Task: estimate the r2SCAN meta-GGA result for tetragonal ordered Mo0.5W0.5CrN [P4mm, #99] (remark: doubtful: it includes the strain energy of another functional's geometry).
Answer: E_form -0.2 eV per atom

Task: estimate the WC+SOC result for cubic Mg2C [Fm-3m, #225].
Answer: theoretical band gap 0.7 eV

Task: estimate the DFT-LDA result for trigonal ordered In0.5Ga0.5Sb [P3m1, #156] ([11-20], [1-100] shear strain component = +4.5%) (remark: without LO-TO splitting).
Answer: top zone-centre optical mode 215 cm^-1

Q: What does PET-OMat-S (machine-learned potential) give for orthorhombic ordered Hf0.25Zr0.25Ti0.5Si2 [C222, #21]?
A: The E_form is -0.5 eV per atom.

Q: What does DFT-LDA give for rhombohedral ordered Cd0.4Zn0.6Se0.2Te0.8 [R3m, #160] (-0.8% [1-100] uniaxial strain)?
A: The hole eff. mass (directional harmonic avg.) is 0.203 m_0.

Task: estimate the HSEsol result for orthorhombic VNI [Cmmm, #65] (pressurized to 6 GPa).
Answer: largest single-site spin moment (m_max) 1.233 μB

Task: estimate the PBE+D3(BJ) result for trigonal AlBN2 [P-3m1, #164] (pressurized to 2 GPa).
Answer: hole eff. mass (directional harmonic avg.) 2.590 m_0

Task: estimate the HSE03 result for tetragonal KCoF3 [P4/mmm, #123].
Answer: magnetization M 0.0 μ_B/atom

Task: estimate the DFT (PBEsol) result for tetragonal CsReSe4 [I41/amd, #141].
Answer: theoretical lowest direct bandgap 0.643 eV

Task: estimate the DFT (PBE) result for monoclinic FeZn13 [C2/m, #12] (under biaxial strain of +0.8% in the (001) plane).
Answer: theoretical band gap 0.0 eV

Q: What does r2SCAN+D3(BJ) give for trigonal WTiSe2Te2 [P3m1, #156]?
A: The volume is 24 Å³/atom.

Q: What does MACE-MPA-0 (machine-learned potential) give for MgCdSn2O6 [R3] (+1% uniaxial strain along [1-100])?
A: The volume is 13 Å³/atom.

Q: What does PET-OMat-S (machine-learned potential) give for an isolated sheet of Cd2AsI (with the lattice vectors of Cd2AsBr) (remark: without LO-TO splitting)?
A: The top zone-centre optical mode is 203 cm^-1.

Q: What does DFT (PBEsol) give for an isolated sheet of ZrSSe?
A: The hole eff. mass (directional harmonic avg.) is 0.190 m_0.

Task: estimate the r2SCAN+D4 result for an isolated sheet of GaN (remark: without LO-TO splitting).
Answer: top zone-centre optical mode 739 cm^-1

Q: What does MACE-MPA-0 (machine-learned potential) give for orthorhombic ordered Hf0.5Zr0.25Ti0.25O2 [Pmm2, #25] (under biaxial strain of -1% in the (001) plane)?
A: The E_strained − E_unstrained is 1.210 meV atom⁻¹ and the mean in-plane normal stress in the tension-positive convention is -0.949 GPa.

As measured, BaGaGeH (P3m1) has a = 4.334, c = 5.189 Å (diffraction).
Task: estimate the DFT (PBEsol) result for trigonal BaGaGeH [P3m1, #156].
Answer: theoretical density 5.624 g cm⁻³, lattice constant a 4.325 Å, c lattice constant 5.116 Å and avg. NN distance at the Ba site (3 neighbors) 2.554 Å

Task: estimate the PET-OMAD-S (machine-learned potential) result for orthorhombic PdAuCu2Sn2 [Cmmm, #65].
Answer: VRH shear modulus G 24.42 GPa, isotropic Young's modulus in the Voigt–Reuss–Hill (VRH) scheme 68.30 GPa, ω_max(Γ) of the simulation cell 216.4 cm^-1 and configurational energy (I4mm ordering taken as zero) 1.870 meV atom⁻¹

Task: estimate the PET-OMat-S (machine-learned potential) result for trigonal MnCo6Ni5 [P3m1, #156].
Answer: VRH shear modulus G 91.58 GPa, isotropic Young's modulus in the Voigt–Reuss–Hill (VRH) scheme 231.0 GPa, elastic tensor component C11 300.4 GPa, elastic tensor component C12 112.0 GPa, elastic tensor component C13 73.26 GPa and elastic tensor component C33 332.0 GPa

Task: estimate the DFT (PBE) result for monoclinic ordered ZnGa0.5Al1.5O4 [Cm, #8].
Answer: volume 10 Å³/atom

Task: estimate the r2SCAN meta-GGA result for hexagonal TaVN2 [P-6m2, #187] (under biaxial strain of +1% in the (0001) plane).
Answer: volume 10 Å³/atom

Q: What does DFT (PBE) give for trigonal WSiC2 [P3m1, #156] (under biaxial strain of +2.25% in the (0001) plane)?
A: The frequency of the lowest Γ-point optical mode (negative values denote imaginary frequencies) is 157.7 cm^-1.

Measurements on YVO3 (orthorhombic perovskite, G-type spin and C-type orbital order, Pnma) find a band gap of 1.5 eV (single crystal, 10 K, reflectivity with Kramers-Kronig analysis).
Q: What does DFT (PBEsol) give for orthorhombic YVO3 [Imma, #74]?
A: The theoretical band gap is 0.0 eV.

Task: estimate the PET-OMAD-S+D3(BJ) (machine-learned potential) result for tetragonal ordered Mg0.25Cd0.5Zn0.25S [I-4, #82].
Answer: elastic tensor component C44 27.84 GPa, polycrystalline Poisson's ratio ν (Hill average) 0.370, isotropic aggregate V_P 4.717 km s⁻¹, transverse elastic wave velocity in the polycrystal 2.145 km s⁻¹ and Debye temperature from elastic constants 256.9 K